DFT results

HfO2 (hafnium dioxide) [Pbca], +1.6% equibiaxial strain in (001) by DFT-PBE → lattice constant a 5.256 angstrom, unit-cell parameter b 5.402 angstrom, lattice parameter c 10.07 angstrom, volumetric mass density 9.777 g/cm³, nearest-neighbor distance averaged over all atoms 2.105 angstrom, minimum distance from Hf to its nearest neighbors 2.060 angstrom; vs measured: HfO2 (Pbca): a = 5.06, b = 10.017, c = 5.228 Å (diffraction, on the paper's own axes); unstrained HfO2 (phase not stated): density 10.108 g/cm³ (X-ray diffraction)
ordered Si0.5Sn0.5 [Cm], -1.5% equibiaxial strain in (001) by PET-OMAD-S (machine-learned potential) → cell volume per atom 26 Å³ per atom
NbIrCoNi [Pmmm] by DFT-PBEsol → lattice constant a 3.667 angstrom, unit-cell parameter b 3.691 angstrom, lattice parameter c 3.779 angstrom, volumetric mass density 13.07 g/cm³, nearest-neighbor distance averaged over all atoms 2.602 angstrom
ordered HgS0.5Se0.5 [P-4m2], +1% equibiaxial strain in (001) by DFT-PBEsol → calculated bandgap energy 0.0 eV
GeSi2O6 [C222], -3% equibiaxial strain in (001) by DFT-PBEsol (remark: doubtful) → hole eff. mass (directional harmonic avg.) 2.401 m₀
MgZn3S4 [Cm] by MACE-MPA-0 (machine-learned potential) → cell volume per atom 21 Å³ per atom
GeSi2 [P3m1] by DFT-PBEsol → lattice constant a 3.903 angstrom, lattice parameter c 9.548 angstrom, volumetric mass density 3.396 g/cm³, nearest-neighbor distance averaged over all atoms 2.378 angstrom, minimum distance from Ge to its nearest neighbors 2.395 angstrom, largest Ge–ligand distance in the first coordination shell 2.411 angstrom
K4OI2 [I4/mmm], -2% equibiaxial strain in (100) by PET-OMat-S+D3(BJ) (machine-learned potential) → strain energy per atom 3.487 meV/atom, average in-plane normal stress (+ tensile, − compressive) -0.865 GPa
CdSn5O6 [Pm] by rVV10 → enthalpy of formation -1.3 eV/atom
ordered W0.75Mo0.25S2, isolated sheet, uniaxial strain εyy = +1%, y in-plane and ⊥ shortest lattice vector by HSE06@PBE → ionization potential (IP) 5.9 eV
MnFeCo3Ni3 [P-4m2], -2% equibiaxial strain in (001) by DFT-PBEsol → total magnetic moment per atom 1.4 μ_B/atom
ordered Sc0.5Ga0.5N [R-3m], under uniaxial strain of +3% in the [11-20] direction by DFT-PBEsol → hole eff. mass (directional harmonic avg.) 0.642 m₀, strain energy per atom 7.091 meV/atom, σ (uniaxial, tension positive) 7.101 GPa
CdCl2 (cadmium(II) chloride) [R-3m] by HSE06@PBE → calculated minimum direct band gap 4.914 eV; vs measured: band gap 6.4 eV (single crystal, near-normal-incidence reflectance)
3R-molybdenum(IV) sulfide, -0.75% equibiaxial strain in (0001) by PBE+D3(BJ) → lattice constant a 3.128 angstrom, lattice parameter c 18.03 angstrom, volumetric mass density 5.218 g/cm³, nearest-neighbor distance averaged over all atoms 2.394 angstrom, minimum distance from Mo to its nearest neighbors 2.393 angstrom, largest Mo–ligand distance in the first coordination shell 2.394 angstrom; vs measured: unstrained MoS2 (3R, R3m): density 5.0098 g/cm³ (single crystal); unstrained MoS2 (molybdenite-3R, R3m): a = 3.16, c = 18.45 Å
In5AlN6 [Cm] by DFT-PBE → mean bond length between the Al site and its 4 nearest neighbours 1.972 angstrom
Cd2Zn3S4Se [R3m] by PET-OMat-S (machine-learned potential) → compression modulus 58 GPa
Ge2SnSiO8 [Immm], -2.4% equibiaxial strain in (010) by PBE0@PBE → calculated bandgap energy 5.1 eV
MgZn2O3 [Cm], ε = +2.4% along [100], all other strain components zero by DFT (LDA) → electron effective mass 0.20 m₀
BaSr2Ta3O9 [P4/mmm] by DFT-PBEsol (remark: doubtful) → average DOS within approximately ±0.4 eV of the Fermi level 0.232 states/eV per atom
Sr2HfZrO6 [P4/mmm], pressurized to 6 GPa by DFT-PBEsol → elastic stiffness constant C33 412.6 GPa, elastic stiffness constant C44 81.03 GPa
Ga2NP [P3m1], pressurized to 2.5 GPa by PBE+D3(BJ) → average DOS within approximately ±0.2 eV of the Fermi level 0.079 states/eV per atom
Cd3BN3 [P4/mmm] by DFT-PBEsol → cell volume per atom 13 Å³ per atom
KCl (potassium chloride) by r²SCAN+D4 → total (electronic + ionic) dielectric constant 5; vs measured: static permittivity 4.75 (298 K)
Ga3Al3As5Sb [P3m1] by PET-OMat-S (machine-learned potential) → cell volume per atom 25 Å³ per atom